First-principles data

compound  space group  case  functional  remark  result  measured
Pr2TiAlO6  R-3, #148  uniaxially strained by +1% along [0001], zero transverse strain  DFT (r2SCAN)  -  magnetization M 0.50 Bohr magnetons per atom  -
BiSb  P6_3mc, #186  -  DFT-PBE  doubtful: it includes the strain energy of another functional's geometry  total energy with respect to the R3m structure 134.4 meV per atom  -
Sc2GeSiO7  Cm, #8  -  DFT-PBEsol  doubtful  hole effective mass (harmonic mean over directions) 2.916 m0  -
HfTa3Si4  Pmm2, #25  -  DFT-PBE  -  calculated VBM–CBM gap 0.00 eV  -
CrMnO4  Cmmm, #65  -  LAK  -  average DOS within approximately ±0.2 eV of the Fermi level 0.204 states/eV per atom; spin polarisation in the vicinity of the Fermi level -99.97 %; maximum atom-resolved spin moment 2.666 Bohr magnetons  -
CuAu-ordered InGaSb2  P-4m2, #115  -  DFT (LDA)  doubtful  elastic stiffness constant C13 38.43 GPa; elastic stiffness constant C33 76.18 GPa; elastic stiffness constant C44 32.68 GPa  -
cubic PbHfO3  -  -  revPBE  -  atomic volume 14.6 Å³ per atom  PbHfO3 (Pbam): volume 14.12 Å³/atom (diffraction)
Cd2SSe  P-4m2, #115  +3.6% [100]/[001] shear strain  PBE+D3(BJ)  without LO-TO splitting  ω_max(Γ) 250 1/cm  -